{"compound": "CrC6O6", "space_group": "Pnma", "measured": "a = 11.769, b = 11.092, c = 6.332 Å (diffraction, on the paper's own axes)", "method": "SCAN", "unit-cell edge length a [Å]": 11.512, "b-axis lattice constant [Å]": 10.942, "c-axis length [Å]": 6.215}
{"compound": "C-type Sc2O3", "measured": "a = 9.79 Å (D5_3 (bixbyite type))", "method": "revTPSS", "unit-cell edge length a [Å]": 9.860}
{"compound": "tetragonal Ru2Ge3", "measured": "a = 5.709 Å (tetragonal Ru2Si3 type, x-ray diffraction)", "method": "optB88-vdW", "unit-cell edge length a [Å]": 5.783, "c-axis length [Å]": 9.384}
{"compound": "InSb", "measured": "a = 6.48 Å (cubic)", "method": "HSE", "unit-cell edge length a [Å]": 6.547}
{"compound": "D019 YAl3", "measured": "a = 6.276, c = 4.582 Å (Ni3Sn type, single crystal, X-ray diffraction)", "method": "optB86b-vdW", "unit-cell edge length a [Å]": 6.289, "c-axis length [Å]": 4.562}
{"compound": "farringtonite Mg3(PO4)2", "space_group": "P21/c", "measured": "a = 10.215, b = 4.739, c = 5.907 Å (chopinite (Mg-sarcopside), Mg3(PO4)2-II, 298 K, P21/a setting, powder XRD, on the paper's own axes)", "method": "revTPSS", "unit-cell edge length a [Å]": 5.108, "b-axis lattice constant [Å]": 8.277, "c-axis length [Å]": 8.901, "lattice parameter β [degrees]": 120.88}
{"compound": "Lu2O3", "space_group": "Ia-3", "measured": "a = 10.37 Å (cubic)", "method": "AM05", "unit-cell edge length a [Å]": 10.361}
{"compound": "PbSiO3", "space_group": "P2/c", "measured": "a = 11.195, b = 7.037 Å (single crystal, single-crystal X-ray diffraction, on the paper's own axes)", "method": "r²SCANh", "unit-cell edge length a [Å]": 11.248, "b-axis lattice constant [Å]": 7.048, "c-axis length [Å]": 13.008, "lattice parameter β [degrees]": 119.84}
{"compound": "TiBr2", "space_group": "P-3m1", "measured": "a = 3.629, c = 6.492 Å (CdI2 type)", "method": "BEEF-vdW", "unit-cell edge length a [Å]": 3.856, "c-axis length [Å]": 6.673}
{"compound": "K2Cd(CN)4", "space_group": "Fd-3m", "measured": "a = 12.84 Å (spinel)", "method": "HSEsol", "unit-cell edge length a [Å]": 12.812}
{"compound": "black orthorhombic CsPbI3", "measured": "a = 10.45, b = 4.796, c = 17.76 Å (295 K, diffraction, on the paper's own axes)", "method": "HSE", "unit-cell edge length a [Å]": 9.060, "b-axis lattice constant [Å]": 12.573, "c-axis length [Å]": 8.672}
{"compound": "RbAuI3", "space_group": "C2/m", "measured": "a = 13.447, b = 7.873, c = 8.767 Å (single crystal, 200 K, single-crystal X-ray diffraction, on the paper's own axes)", "method": "GGA-PBEsol", "unit-cell edge length a [Å]": 13.340, "c-axis length [Å]": 8.437, "lattice parameter β [degrees]": 118.45}